DFT results

Formula  Space group  Case  Theory  Remark  Result  expt.
cubic TiTaCr$_{4}$  F-43m  -  DFT (LDA)  -  DOS near E$_{F}$ (about ±0.2 eV) 0.659 states/eV per atom  -
O1-NiO$_{2}$  -  -  rVV10  doubtful: it relaxed to a cell whose proportions differ from the given one's by over 8%  atomic volume 10 Å³ per atom  -
monoclinic Al$_{4}$S$_{2}$Se$_{3}$Te  Pm  -  HSE06+D3(BJ)  -  calculated smallest direct gap 1.194 eV; 50th-percentile optical transition energy 5.602 eV  -
RbIF6  R-3m  -  revM11  -  calculated band gap 10.5 eV  -
Sc4Sb2PSe  P4/mmm  -  DFT-HSE06  -  ΔE$_{f}$ -1.4 eV/atom  -
LiLu2NbO6  P21/c  on the lattice of LiLa2NbO6  DFT-HSE06  -  calculated band gap 5.2 eV  -
orthorhombic Na$_{2}$AgAuTe$_{2}$  Ama2  -  DFT-PBEsol  -  total-energy difference E − E(ordered P-6m2) 4.607 meV/atom  -
Sc2CrNi9  P4/mmm  on the lattice of Sc2CrPt9  DFT-r2SCAN  -  magnetization M 0.6 μB per atom  -
tetragonal Y$_{2}$HfIr$_{3}$  P4/mmm  -  DFT-HSE06  doubtful: it includes the strain energy of another functional's geometry  ΔE$_{f}$ -1.0 eV/atom  -
tetragonal Ba$_{2}$RuN$_{2}$  I4/mmm  -  DFT-r2SCAN  -  ν$_{H}$ 0.315; longitudinal sound velocity v$_{l}$ (polycrystalline) 4.024 km s⁻¹; transverse wave speed c$_{T}$ in a polycrystalline solid 2.090 km s⁻¹; Debye temperature (elastic) 246.1 K  -
monoclinic MgAgScSe$_{3}$  Cm  -  PET-OMat-S+D3(BJ) (machine-learned potential)  -  atomic volume 27 Å³ per atom  -
monoclinic HfTa$_{4}$C$_{3}$N  Cm  -  rev-vdW-DF2  -  DOS near E$_{F}$ (about ±0.2 eV) 0.435 states/eV per atom  -
Zr5Mn3  P4/mmm  -  DFT-r2SCAN  -  reflectivity at 589 nm 54.35 %; refractive index n (λ = 589 nm) 3.972; extinction coefficient κ (λ = 589 nm) 3.176; refractive index n (λ = 193 nm) 1.026; extinction coefficient κ (λ = 193 nm) 2.791  -
C12H6N2O2S2  P21/c  at 6 GPa  HSE06+D3(BJ)  -  calculated band gap 1.3 eV  -
AlB2-type TaB$_{2}$  -  +1.2% uniaxial strain parallel to [11-20]  DFT-PBEsol  without LO-TO splitting  highest optical phonon frequency at Γ 808 cm-1  -
tetragonal Mn$_{2}$AlSi  I4/mmm  non-spin-polarized  r2SCAN-L  doubtful: it includes the strain energy of another functional's geometry  energy relative to the FM-initialized state 353.9 meV per Mn atom  -
orthorhombic TeO$_{3}$  Ama2  -  r2SCAN+rVV10  doubtful  hole effective mass (harmonic mean over directions) 2.407 m0  -
trigonal MoAl$_{5}$  P321  -  DFT-PBEsol  -  atomic volume 15 Å³ per atom  volume 15.45 Å³/atom (diffraction)
C6H6N4O2  P-1  +1% biaxial strain in the (100) plane  r2SCAN+D3(BJ)  doubtful  hole effective mass (harmonic mean over directions) 5.242 m0  -
rhombohedral Zr$_{4}$NbN$_{5}$  R-3m  -  DFT-PBEsol  -  DOS near E$_{F}$ (about ±0.2 eV) 0.323 states/eV per atom  -
monoclinic In$_{2}$PdHg$_{2}$Cl$_{8}$  C2/m  -  DFT-r2SCAN  doubtful: it includes the strain energy of another functional's geometry  ΔE$_{f}$ -0.8 eV/atom  -
orthorhombic CSe$_{2}$  Pnma  -  HSE06+D3  -  calculated smallest direct gap 3.432 eV  -
monoclinic Cs$_{2}$ZnI$_{4}$  P2$_{1}$/m  -  TASK  doubtful  hole effective mass (harmonic mean over directions) 0.814 m0  -
trigonal TaW$_{3}$S$_{7}$Te  P3m1  -  optB86b-vdW  -  ΔE$_{f}$ -0.9 eV/atom  -
orthorhombic Ir$_{2}$Ni  Fmmm  -  MACE-MPA-0 (machine-learned potential)  -  atomic volume 13 Å³ per atom  -
monoclinic C$_{26}$H$_{10}$F$_{4}$S$_{4}$  P2$_{1}$/c  external pressure of 1.5 GPa  r2SCAN+D3(BJ)  -  atomic volume 10 Å³ per atom  C26H10F4S4 (P21/c) at ambient pressure: volume 11.46 Å³/atom (113 K, diffraction)
tetragonal LiO$_{2}$Cl  P4$_{2}$/ncm  -  HSE06+D3(BJ)  -  calculated band gap 4.3 eV  -
Ca3MgS4  Cmmm  -  DFT (LDA)  -  strong optical absorption onset E$_{onset}$ at 10 μm⁻¹ 3.334 eV; reflectivity at 589 nm 20.00 %; refractive index n (λ = 589 nm) 2.618; extinction coefficient κ (λ = 589 nm) 0.000; refractive index n (λ = 193 nm) 2.228; extinction coefficient κ (λ = 193 nm) 1.966  -
tetragonal Ta$_{5}$Mn$_{4}$Ni  P4/mmm  -  vdW-DF-C09  -  DOS near E$_{F}$ (about ±0.2 eV) 0.622 states/eV per atom  -
NiCu2Al4  Cmmm  -  DFT-PBEsol  -  B$_{0}$ 131 GPa  -
Al4GaN5  I-4m2  -  DFT-r2SCAN  -  calculated smallest direct gap 3.971 eV  -
tetragonal ZnIn$_{2}$GeAs$_{4}$  I-42m  using the ZnIn$_{2}$SnAs$_{4}$ cell parameters  DFT-PBEsol  -  B$_{0}$ 47 GPa  -